DFT results

Task: estimate the r2SCANh result for LuNi (Pnma, no. 62).
Answer: lattice parameter a 6.944 Å, lattice parameter b 4.014 Å and c 5.302 Å

Task: estimate the CAM-B3LYP result for CsLaP4O12 (P2_1, no. 4) (on the r2SCAN structure).
Answer: theoretical band-gap energy 10.18 eV

Task: estimate the CAM-B3LYP result for Bi6Cu3S10I (Pnma, no. 62) (on the r2SCAN structure).
Answer: theoretical lowest direct bandgap 3.83 eV

Task: estimate the DFT (r2SCAN) result for vacancy-ordered double perovskite Rb2TeBr6 (Fm-3m).
Answer: theoretical lowest direct bandgap 2.41 eV

Q: What does LAK give for K2AgIn3Se6 (C2/c, no. 15)?
A: The theoretical band-gap energy is 1.72 eV.

Measurements on CdSe (P63mc) find a volume of 28.05 Å³/atom (diffraction).
Q: What does RPBE give for wurtzite CdSe (P6_3mc, no. 186)?
A: The volume per atom is 31.0 A^3/atom.

Task: estimate the optB88-vdW result for BaAl4Se7 (Pc).
Answer: lattice parameter a 7.700 Å, lattice parameter b 6.571 Å, c 14.788 Å and angle β between lattice vectors a and c 121.21 deg

Experimentally, PbO2 (P42/mnm) has a = 4.946, c = 3.379 Å (rutile).
Q: What does B3LYP give for beta-PbO2?
A: The lattice parameter a is 5.040 Å and the c is 3.406 Å.

As measured, CoGa2O4 (spinel, Fd-3m) has a static permittivity of 9.2 (single crystal, 0.2-9.2 GHz).
Task: estimate the PBEsol+U result for inverse spinel CoGa2O4 (Imma, no. 74) (remark: on the crystal relaxed again in that, with a U of 3.32 eV on Co).
Answer: static dielectric constant 11.4

Measurements on CdSnP2 (I-42d) find a refractive index of 3.1 (chalcopyrite, at 1600 nm).
Task: estimate the r2SCAN+D3 result for chalcopyrite CdSnP2 (I-42d, no. 122) (remark: of the electrons alone, at long wavelengths).
Answer: refractive index n 3.25 and birefringence 0.0441

Experiment gives Li3N (P6/mmm) a = 3.648, c = 3.875 Å (293 K, powder X-ray diffraction).
Task: estimate the DFT (PBE) result for Li3N (P6/mmm, no. 191).
Answer: lattice parameter a 3.634 Å and c 3.864 Å

Task: estimate the r2SCAN+D3 result for CaZn2 (Imma, no. 74).
Answer: B0 54 GPa

Q: What does revPBE give for bütschliite K2Ca(CO3)2?
A: The theoretical lowest direct bandgap is 4.29 eV.

Task: estimate the MS2 result for skutterudite CoAs3 (Im-3, no. 204) (remark: without LO-TO splitting).
Answer: top zone-centre optical mode 331 cm⁻¹

Task: estimate the MS2 result for NbFeSb (F-43m).
Answer: magnetization M 0.00 μ_B/atom

In experiments on RuO2 (Pa-3), the bulk modulus is 399 GPa (cubic Pa-3).
Q: What does SCAN give for pyrite-type RuO2?
A: The B0 is 275 GPa.

In experiments on Li2In2GeSe6 (Cc), a = 12.723, b = 7.453, c = 12.67 Å (single crystal, 296 K, single-crystal diffraction, on the paper's own axes).
Q: What does DFT (r2SCAN) give for Li2In2GeSe6 (Cc, no. 9)?
A: The lattice parameter a is 12.859 Å, the lattice parameter b is 7.535 Å, the c is 12.788 Å and the angle β between lattice vectors a and c is 109.78 deg.

Task: estimate the G₀W₀@r2SCAN result for Na2Be4(B2O5)(BO3)2 (P1, no. 1) (on the r2SCAN structure).
Answer: theoretical band-gap energy 8.56 eV

Q: What does LAK give for scheelite-type LiGdF4 (remark: in its own antiferromagnetic order)?
A: The magnetization M is 0.00 μ_B/atom.

Experimentally, GeO2 (P42/mnm) has a = 4.4, c = 2.9 Å (tetragonal).
Q: What does AM05 give for rutile GeO2 (P4_2/mnm, no. 136)?
A: The lattice parameter a is 4.431 Å and the c is 2.876 Å.

In experiments on Mg1.75SiH0.5O4 (alloy, wadsleyite, Imma), the bulk modulus is 153 GPa (single crystal, hydrous; K0' fixed at 4, single-crystal X-ray diffraction).
Q: What does rev-vdW-DF2 give for Mg7Si4O14(OH)2 (C2, no. 5)?
A: The B0 is 137 GPa.

Q: What does OFR2 give for Ni3Si (Pm-3m)?
A: The B0 is 242 GPa.

Task: estimate the PBE+D3 result for K2SO4 (Pnma, no. 62).
Answer: theoretical band-gap energy 5.48 eV

In the lab, BaTiSi3O9 (P-6c2) shows a = 6.64, c = 9.754 Å (benitoite, low-pressure hexagonal, single crystal, 294 K, single-crystal X-ray diffraction).
Task: estimate the MS2 result for BaTiSi3O9 (P-6c2, no. 188).
Answer: lattice parameter a 6.647 Å and c 9.795 Å